First-principles data

crystal  space group  system  expt.  functional  remark  theoretical largest eigenvalue gap in the neighborhood of the Fermi level [eV]  theoretical electronic gap between occupied and empty levels [eV]
monoclinic Ga2Na2Se3  #12  -  -  PBE+D3  -  1.165  1.165
rhombohedral GaScN2  #166  -  -  DFT (PBEsol)  -  1.354  1.354
trigonal ZnCdSSe  #156  -  Cd0.5Zn0.5S0.5Se0.5 (wurtzite, P63mc): band gap 2.43 eV (film, 300 K, optical transmission)  HSEsol  -  1.678  1.678
CuAu-ordered AlGaAs2  P-4m2  neutral Al vacancy, 32-atom cell  -  DFT (PBE)  doubtful: the moment doesn't fit the electron count, so bands are partly filled on this k-mesh  0.568  0.000